DFT results

Q: What does PBEsol give for orthorhombic AlCr (Pnma, no. 62)?
A: The unit-cell edge length a is 8.476 Å, the unit-cell edge length b is 4.103 Å and the unit-cell edge length c is 5.802 Å.

Q: What does r2SCAN give for a (110) slab of tetragonal Au$_2$NbZn$_3$ (P4/mmm, no. 123) (8.1 Å slab)?
A: The avg. NN distance r$_{NN}$ is 2.699 Å, the slab thickness between the outermost nuclei is 6.376 Å and the separation of the closest pair of atoms is 2.663 Å.

Task: estimate the WC result for a Pd-on-Au substitution (PdAu) (site 2 of 4) in tetragonal AgAu$_9$In$_2$ (P4/mmm, no. 123) (site fraction 1/18) (remark: doubtful: it includes the strain energy of another functional's geometry).
Answer: substitution energy -0.7 eV

Q: What does HSE06 give for the (010) surface of ScCoTiSi2 (C2/m) (3.9 Å film)?
A: The near-Fermi-level density of states (DOS, window half-width ≈ 0.2 eV) is 0.436 states/eV per atom.

Q: What does HSE06 give for Ba2Hf3O8 (C2/m)?
A: The theoretical bandgap energy is 5.8 eV.

Q: What does HSE06 give for a (110) slab of tetragonal AgLa$_5$Zn$_4$ (P4/mmm, no. 123) (7.9 Å slab)?
A: The theoretical bandgap energy is 0.0 eV.

Q: What does r2SCAN+D3(BJ) give for a (110) slab of tetragonal Ca$_2$Mg$_3$Y (P4/mmm, no. 123) (5.4 Å slab)?
A: The E$_{vac}$ − E$_F$ is 3.2 eV.

Task: estimate the vdW-DF3-opt1 result for monoclinic GeSbSe (C2/m, no. 12).
Answer: theoretical bandgap energy 0.0 eV

Task: estimate the HSE06 result for a (110) slab of tetragonal Fe$_3$Pd$_5$ (P4/mmm, no. 123) (3.8 Å slab).
Answer: E$_{vac}$ − E$_F$ 4.6 eV

Q: What does WC give for monoclinic Al$_2$BGa$_2$P$_5$ (Cm, no. 8)?
A: The energy at which optical absorption first reaches 10 per micrometre is 2.953 eV, the R(589 nm) is 32.58 %, the RI at 589 nm is 3.659, the imaginary part of the refractive index at 589 nm is 0.062, the RI at 193 nm is 1.285 and the imaginary part of the refractive index at 193 nm is 2.851.

Q: What does LDA+U give for a Ga-on-Os substitution (GaOs) in monoclinic Br$_4$F$_2$OsRb$_2$ (C2/m, no. 12) (site fraction 1/4)?
A: The theoretical occupied-unoccupied gap is 0.000 eV.

Q: What does r2SCAN+rVV10 give for a nanosheet of rhombohedral HfS$_6$VZr (R3, no. 146) (layer count 2)?
A: The near-Fermi-level density of states (DOS, window half-width ≈ 0.2 eV) is 0.358 states/eV per atom, the spin polarization near the Fermi level is 99.32 % and the maximum site-projected spin moment is 1.195 μ_B.

Q: What does r2SCAN give for orthorhombic CaIn$_7$Pt$_2$ (Fmmm, no. 69)?
A: The unit-cell edge length a is 6.543 Å, the unit-cell edge length b is 6.545 Å and the unit-cell edge length c is 21.64 Å.

Q: What does r2SCAN+SOC give for a Cu-on-Au substitution (CuAu) in tetragonal AuPdZr$_2$ (P4/mmm, no. 123) (site fraction 1/8)?
A: The substitution energy is 1.0 eV.

Task: estimate the PBEsol result for a (001) slab of monoclinic Au$_8$InSn$_2$ (C2/m, no. 12) (19.3 Å slab).
Answer: avg. NN distance r$_{NN}$ 2.769 Å and separation of the closest pair of atoms 2.667 Å

Q: What does r2SCAN+SOC give for a neutral Se vacancy defect (VSe) in a sheet of In$_2$S$_2$Se (35-atom cell, chemical potentials of the pure elements) (remark: doubtful: it includes the strain energy of another functional's geometry)?
A: The defect formation enthalpy ΔH$_f$ is 1.9 eV.

Task: estimate the r2SCAN result for a Cu-on-Ni substitution (CuNi) in tetragonal In$_2$NiTe$_4$ (I-4, no. 82) (site fraction 1/5) (remark: doubtful: the cells may be in different spin or electronic states, so their differences needn't come from the stated change).
Answer: substitution energy -0.4 eV

Q: What does HSE06 give for a Re-on-Pd substitution (RePd) in trigonal In$_3$Pd$_2$ (P-3m1, no. 164) (site fraction 1/12) (remark: doubtful)?
A: The near-Fermi-level density of states (DOS, window half-width ≈ 0.4 eV) is 0.283 states/eV per atom.

Q: What does PET-MAD-S 1.6 (machine-learned potential) give for monoclinic ordered Cs$_{0.2}$Rb$_{0.8}$F (C2/m, no. 12)?
A: The average volume per atom is 23 Å3/atom.

Q: What does HSE06 give for a (001) slab of tetragonal La$_5$RuTe$_4$ (I4/m, no. 87) (9.6 Å slab)?
A: The near-Fermi-level density of states (DOS, window half-width ≈ 0.2 eV) is 0.401 states/eV per atom.

Q: What does r2SCAN give for a nanosheet of orthorhombic F$_2$OPt (Pca2$_1$, no. 29) (layer count 2)?
A: The ionization energy is 9.2 eV.

Task: estimate the r2SCAN result for a (11-20) slab of hexagonal ordered Hf$_{0.5}$Zr$_{0.5}$Sb$_{0.5}$As$_{0.5}$ (P-6m2, no. 187) (7.7 Å slab).
Answer: avg. NN distance r$_{NN}$ 2.670 Å, slab thickness between the outermost nuclei 6.391 Å and separation of the closest pair of atoms 2.561 Å

Q: What does SOGGA give for a Zr-on-Ti substitution (ZrTi) (next to 12 Mo and 2 Ti) in orthorhombic Mo$_{13}$Ti$_3$ (Amm2, no. 38) (site fraction 1/6)?
A: The near-Fermi-level density of states (DOS, window half-width ≈ 0.4 eV) is 0.631 states/eV per atom.

When undoped Al2SiO5 (Pnma) is measured, the band gap is 9.1 eV (single crystal, XPS valence edge plus core-level electron energy loss onset).
Task: estimate the HISS result for As substituting for Al (6-fold site) in sillimanite (Al2SiO5) (Pnma) (1 in 8).
Answer: theoretical largest energy gap near the Fermi level 5.227 eV and theoretical occupied-unoccupied gap 5.227 eV

Task: estimate the rVV10 result for NbMo4SSe9 (Cm).
Answer: formation enthalpy -0.7 eV per atom

Task: estimate the r2SCAN result for Ni substituting for Mg (site 2 of 3) in wadsleyite (Mg2SiO4) (Imma) (1 in 16).
Answer: net spin magnetic moment per cell 2 μ_B and maximum site-projected spin moment 1.675 μ_B

Task: estimate the r2SCAN result for a neutral Ru-on-Ga antisite (RuGa) (11-fold site) in URuGa$_5$ (P4/mmm) (calculated in a cell of 28 atoms).
Answer: near-Fermi-level density of states (DOS, window half-width ≈ 0.4 eV) 0.608 states/eV per atom, net spin magnetic moment per cell 0.004 μ_B and maximum site-projected spin moment 2.070 μ_B

Task: estimate the PBEsol result for a (001) slab of Pt$_2$Ta (~10 Å thick, outermost Pt replaced by Ag).
Answer: avg. NN distance r$_{NN}$ 2.667 Å, thickness between the outermost atoms 7.375 Å and substituent–host NN distance in the slab 2.812 Å

Task: estimate the r2SCAN+rVV10 result for a Fe-on-Rh substitution (FeRh) in tetragonal Cu$_3$Mg$_4$Rh (P4/mmm, no. 123) (site fraction 1/4).
Answer: substitution energy 2.0 eV

Q: What does HSE06 give for an O-on-H substitution (OH) in perovskite H$_3$LiNi (site fraction 1/24) (remark: doubtful: it includes the strain energy of another functional's geometry)?
A: The substitution energy is -1.3 eV.

Q: What does PET-MAD-S 1.6 (machine-learned potential) give for neutral antisite Zr on the Hf sublattice (ZrHf) in rhombohedral CHfSZr (R3m, no. 160) (28-atom cell, chemical potentials of the pure elements)?
A: The defect formation enthalpy ΔH$_f$ is -0.1 eV.

Task: estimate the LDA result for In substituting for Ge in KGeH3 (P21/m) (1 in 6).
Answer: net spin magnetic moment per cell 1 μ_B and maximum site-projected spin moment 0.690 μ_B